When a (101) slab of B2CPd2Y (I4/mmm) is calculated with r2SCAN meta-GGA, the surface energy σ is 1.64 J/m^2.
We ran HSE06 with spin-orbit coupling where it matters, averaged at 300 K, over all directions on GeSSe (Pnna) (carriers: holes) and found that its ⟨m_h*⟩ (HSE06) is 1.03 mₑ.
When AlO8Te2V (P21/c) is calculated with r²SCAN+D4, the shear modulus is 38 GPa and the Young's modulus E is 92 GPa.
We ran r2SCAN meta-GGA on Al2GeMo2Si (P4mm) (remark: the magnetic order is undecided) and found that its largest site-resolved magnetic moment is 0.32 μB, its spontaneous magnetization is 0.12 T, its absolute spin polarisation at the Fermi level is 15 % and its lowest energy among non-FM spin configurations, referenced to FM is 6.1 meV per magnetic atom.
When Ca3P2Pd (Pnma) is calculated with HSE06 hybrid DFT, the birefringence at 248 nm from the HSE06 band structure is 0.137 and the n(248 nm, HSE06) is 1.96.
When a (113) slab of CLaRh (P42/mmc) is calculated with r2SCAN meta-GGA, the E_vac − E_F is 2.70 eV.
We ran r2SCAN meta-GGA on NaLiYScSeS3 (R3m) (remark: without LO-TO splitting) and found that its highest optical phonon frequency at Γ is 357 1/cm.
When AlCrSi (I4mm) is calculated with r2SCAN meta-GGA, the bulk modulus K is 159 GPa.
We ran r2SCAN meta-GGA on 4H-SiC (P63mc) and found that its V/N is 10.3 Å^3/atom. In experiments on SiC (24-layer polytype, R3m), the volume is 10.37 Å³/atom (diffraction).
We ran r2SCAN meta-GGA on a (01-12) slab of AlInLi2 (R-3m) and found that its E_vac − E_F is 3.19 eV.
When Na2NiO2 (Immm) is calculated with r²SCAN+U, the bulk modulus K is 83 GPa.
We ran r²SCAN, for the best-conducting or the mean polarisation on NaZrSe2 (I41/amd) (remark: above a zero of ε1 at 1.45 eV that is too damped to count) and found that its E_pl of the lowest plasmon mode (best-conducting or average polarization) is 17.88 eV.
When Ga3In2NO6 (Pmma) is calculated with HSE06 hybrid DFT, the theoretical minimum direct band gap is 2.83 eV and the theoretical energy gap including spin-orbit interaction is 2.50 eV.
When BiPbRh3S2 (R-3m) is calculated with r2SCAN meta-GGA, the calculated density is 9.83 g/cm3, the atomisation energy per atom is 4.32 eV atom⁻¹ and the electronic DOS g(E_F) is 0.53 per eV per atom.
We ran an optimally tuned hybrid (PBE-based) on AlC4NSi4 (Pmc21) and found that its theoretical difference between the minimum direct gap and the fundamental gap with the optimally tuned hybrid functional is 0.52 eV, its short-range HFX fraction α_SR (tuned) is 28.6 % and its quadratic spread of the Wannier function used to tune the functional is 1.88 Å².
When Al2Ca3Ge2O12Sr (P-4m2) is calculated with G₀W₀@r²SCAN, the reduction in band dispersion at E_F by G₀W₀ corrections to r²SCAN is 9 %, the G0W0 occupied bandwidth (r2SCAN starting point) is 7.62 eV and the G_0W_0(r²SCAN) QP spectral weight Z at the Fermi energy is 0.49.
We ran HSEsol on As2CdSi (Pmc21) and found that its theoretical VBM–CBM gap is 0.45 eV. As measured, As2CdSi (chalcopyrite, I-42d) has a band gap of 1.55 eV.
When FLa3N4Si (Pnma) is calculated with r²SCANh, the theoretical VBM–CBM gap is 3.03 eV.
We ran Boltzmann equation in PET-OMat, on a structure that the potential relaxed and DFT didn't on MgNiO2 (R3) (temperature: 300) and found that its four-phonon scattering fraction for heat-carrying phonons at 300 K (BTE, MLIP) is 4.2 %, its phonon mean-free-path at a normalised accumulated thermal conductivity of 0.5 at 300 K (Peierls–Boltzmann equation, ML interatomic potential) is 183.8 nm, its lattice thermal conductivity along the a axis at 300 K from the Boltzmann transport equation with a machine learning interatomic potential is 12.69 W/m-K, its lattice thermal conductivity κ_b at 300 K from BTE calculations with an ML potential is 12.69 W/m-K and its κ_L along c at 300 K (MLIP-BTE) is 14.01 W/m-K.
When La8O3Sn4 (P4mm) is calculated with r2SCAN meta-GGA, the formation energy from the elements is -1.81 eV atom⁻¹.
When K2SnTe4Zn (I-42m) is calculated with r²SCAN+rVV10, the shear modulus is 14 GPa and the Young's modulus E is 35 GPa.
When C10Ca3Y2 (Immm) is calculated with r2SCAN meta-GGA, the V/N is 14.8 Å^3/atom.
When Sn4Si25 (I-4) (no spin) is calculated with r2SCAN meta-GGA, the V/N is 21.6 Å^3/atom.
When Hg3O12Ta4 (R3m) is calculated with r2SCAN meta-GGA, the calculated density is 8.59 g/cm3, the energy relative to the most stable decomposition products is 63 meV/atom and the atomisation energy per atom is 5.86 eV atom⁻¹.